Computed values

## zinc-blende ZnSe [F-43m], +0.5% uniaxial strain along [110]
PET-OMat-S (machine-learned potential) results
volume: 24 Å³/atom
observed: unstrained ZnSe (F-43m): volume = 22.76 Å³/atom (diffraction)

## thallium arsenic selenide (Tl3AsSe3) [R3m], at a pressure of 1.5 GPa
LDA results
volume: 25 Å³/atom
observed: Tl3AsSe3 (R3m) at ambient pressure: volume = 28.50 Å³/atom (diffraction)

## TlCdInBr6 [P312]
MACE-MPA-0 (machine-learned potential) results
volume: 37 Å³/atom

## RbKLi2Se2 (rubidium potassium lithium selenide) [P4mm]
PBEsol results
volume: 25 Å³/atom

## AgAu2Cu5 [Cmmm]
HSE06 results
volume: 14 Å³/atom

## HfNbBN [R3m]
HSE06 results
volume: 12 Å³/atom

## NbTi2SiC4 [P3m1]
PBEsol results
volume: 13 Å³/atom

## MnCu2Al Heusler alloy [Fm-3m]
HISS results
volume: 14 Å³/atom
observed: volume = 13.17 Å³/atom (diffraction)

## intermetallic TiMo2 [Fd-3m]
TPSS results
volume: 17 Å³/atom

## AcKSe2 [R-3m]
PET-MAD-S 1.6 (machine-learned potential) results
volume: 34 Å³/atom

## iron monoboride (FeB) [P-6m2]
MS-PBEl results
volume: 8 Å³/atom
observed: FeB (Pnma): volume = 8.23 Å³/atom (300 K, diffraction)

## InGaB2N4 [I-42m], -0.8% (110) biaxial strain
vdW-DF2 results
volume: 10 Å³/atom